First-principles data

| Crystal | Symmetry | Case | Theory | Remark | Computed band gap [eV] | experimental value |
|---|---|---|---|---|---|---|
| GaPb2SbO6 | P4/mmm | ε_[110] = +0.75%, uniaxial | HSE06@PBE | - | 1.84 | - |
| Ga5P2As3 | Imm2 | - | PBE0 | - | 2.47 | GaAs0.6P0.4 (alloy, F-43m): band gap = 1.91 eV (300 K) |
| Al2NiLi | Fm-3m | - | LDA | - | 0.00 | - |
| AgLi5Cl6 | P-3m1 | under uniaxial strain of -4.5% in the [1-100] direction, other dimensions fixed | PBEsol | - | 3.29 | - |
| GaZn2CuSe4 | R3m | biaxial ε_∥ = +2%, (0001) plane | PBEsol | - | 0.00 | - |
| Cs2LiSbBr6 | Amm2 | +2.25% shear strain between [001] and [100] | HSE06 | - | 0.94 | - |
| AgIrMoTi | Pmm2 | - | rSCAN | - | 0.00 | - |
| GeMgO2 | P2_1/m | in the SnMgO2 lattice | HSE06@PBE | - | 2.83 | - |
| Ni2Ti2GeSi3 | Pm | biaxial ε_∥ = +1%, (001) plane | PBEsol | - | 0.00 | - |
| MoWS4 | - | isolated sheet | SCAN | - | 1.78 | - |
| Ba3Ga3Si2NbO14 | P321 | - | HSE06@PBE | - | 5.55 | - |
| Mn2PAs | Pmn2_1 | - | PBE | - | 0.00 | - |
| HfZrSiGeTe8 | - | sheet, -1% uniaxial strain along a shortest lattice vector | HSE06@PBE | - | 1.30 | - |
| YbH2 | Pnma | - | HSE06 | 4f levels left out | 3.77 | - |
| Hf3MoTi2N6 | C2/m | - | PBEsol | - | 0.00 | - |
| AlIn2N3 | Cmc2_1 | biaxial ε_∥ = +2.25%, (100) plane | PBEsol+D3 | - | 0.44 | - |